DFT results

rutile NiF2 [P42/mnm] | PBE+U | lattice parameter a 4.759 Å | c 3.129 Å; vs lab value: a = 4.65 Å